First-principles data

1. CsRbO2 (space group C2/c), on the lattice of CsKO2: LDA theoretical smallest direct gap 2.067 eV
2. Ca6HfS8 (space group Fm-3m): SOGGA11-X theoretical smallest direct gap 5.127 eV
3. C32H34N2O2S2 (space group P-1), at 4.5 GPa: rVV10 (remark: doubtful: the cell isn't fully relaxed) theoretical smallest direct gap 0.955 eV
4. Al2O5Ti (space group Pnnm), +2% biaxial strain in the (010) plane: HSE06 theoretical smallest direct gap 5.579 eV, mean in-plane stress, positive in tension 5.547 GPa
5. AgLaO8SSe (space group P3m1): TPSSh theoretical smallest direct gap 3.871 eV
6. AlGa7Se7Te (space group P3m1), at 4 GPa: MN12-SX theoretical smallest direct gap 1.758 eV
7. Ga5Al3Se7S (space group P3m1): DSH theoretical smallest direct gap 2.276 eV
8. Cu2ZnGeTe4 (space group I-42m): r2SCANh (remark: doubtful) theoretical smallest direct gap 0.432 eV
9. C12H8AuN5O3 (space group C2), -1.5% biaxial strain in the (001) plane: r2SCANh theoretical smallest direct gap 2.152 eV
10. CdMgTe6Zn4 (space group P3m1): GW (G₀W₀@r2SCAN) theoretical smallest direct gap 2.114 eV
11. alpha-O5V2 (space group Pmmn), +1.5% shear strain between [010] and [001]: revPBE0 theoretical smallest direct gap 4.349 eV [observed: unstrained O5V2 (Pmmn): smallest direct gap = 2.3 eV (powder, diffuse reflectance)]
12. Se3TeTi2 (space group P3m1): LAK (remark: doubtful: the gap is so narrow that the bands may be crossed or inverted) theoretical smallest direct gap 0.501 eV
13. AgCdCuGeSe2Te2 (space group P1): SCAN+rVV10 (remark: doubtful: the gap is so narrow that the bands may be crossed or inverted) theoretical smallest direct gap 0.044 eV
14. C8H7NTe2 (space group P21): rVV10 theoretical smallest direct gap 0.571 eV
15. CO2 phase III, +2.25% biaxial strain in the (010) plane: TASK theoretical smallest direct gap 9.596 eV
16. C20H13Br2Sb (space group P-1): rVV10 (remark: doubtful: it relaxed to a cell whose proportions differ from the given one's by over 8%) theoretical smallest direct gap 2.828 eV
17. GeS7Sb4 (space group P-3m1), -0.75% biaxial strain in the (0001) plane: EV93 theoretical smallest direct gap 0.678 eV
18. C18H12F4 (space group P-1), +1% uniaxial strain along [010]: HSE06+D3 theoretical smallest direct gap 2.345 eV, energy relative to the unstrained cell -0.144 meV/atom, uniaxial stress, positive in tension 0.108 GPa
19. Mg2Hg3ZnS6 (space group P3m1), at 0.5 GPa: HSE06 theoretical smallest direct gap 1.501 eV, hole mass (harmonic mean over directions) 0.441 m_e
20. Pt2S3Se3Ti (space group P3m1), -0.8% biaxial strain in the (0001) plane: HSE06+D3 theoretical smallest direct gap 0.924 eV, energy relative to the unstrained cell 1.430 meV/atom, mean in-plane stress, positive in tension -1.495 GPa
21. PbMgSSe (space group R3m), at 2 GPa: r²SCAN theoretical smallest direct gap 1.329 eV
22. C4H6N2Te2Si (space group Pmmn), at 1 GPa: evGW@r2SCAN theoretical smallest direct gap 5.538 eV
23. Li2O7Si3 (space group Pbcm): PBEsol theoretical smallest direct gap 5.329 eV
24. CaHfNa2Te4 (space group P2/m), +2% biaxial strain in the (010) plane: HSE06 theoretical smallest direct gap 0.813 eV, energy relative to the unstrained cell 4.551 meV/atom, mean in-plane stress, positive in tension 1.152 GPa